First-principles data

Crystal, Space group, System, Theory, Volume [Å³/atom], measured
NiCu3In2, "P-3m1, No. 164", +1.2% biaxial strain parallel to (10-10), MACE-MPA-0 (machine-learned potential), 14.9, -
D022 VNi3, I4/mmm, -, r²SCAN+rVV10, 10.8, volume = 11.31 Å³/atom (diffraction)
ordered Al0.25In0.75P0.5Sb0.5, "Cm, No. 8", -, r²SCAN+SOC, 28.5, -
Ta5WN6, "P-6, No. 174", -, r2SCAN meta-GGA, 11.3, -
I4BrF3, "Imm2, No. 44", -, r²SCAN+D3(BJ), 31.0, -
SrSe3, Pc, -, r2SCAN meta-GGA, 29.1, -
ordered YIn0.5Al0.5, "Amm2, No. 38", -, DFT (PBEsol), 26.0, -
CuO, "P4_2/mmc, No. 131", -, MS-B86bl, 11.1, CuO (C2/c): volume = 10.11 Å³/atom (diffraction)
NaAcSbH, "P-6m2, No. 187", uniaxial [0001] strain of +1%, SevenNet-l3i5+D3(BJ) (machine-learned potential), 22.6, -
TaMoRu4Rh2, "P4/mmm, No. 123", -, DFT (PBEsol), 14.0, -
ZrPt3S8, "P-3m1, No. 164", -, r²SCAN+rVV10, 19.6, -
SrScCuTe3, P21/m, -, PET-OMat-S (machine-learned potential), 29.3, -